First-principles data

compound; symmetry; case; theory; remark; result; observed
tetragonal lithium nitride hydride (Li4NH); I41/a; -; r2SCAN; -; "lattice constant a 4.832 Å; lattice constant c 9.833 Å"; a = 4.886, c = 9.918 Å (tetragonal low-temperature phase, 298 K, powder XRD)
Ba2ScTaO6; P4/mmm; Cl substituting for O (next to 1 Ta), 1 in 24; HSE06+D3(BJ)-ATM; doubtful; "net spin moment of the cell 0.500 μB; largest spin moment on one atom 0.106 μB"; -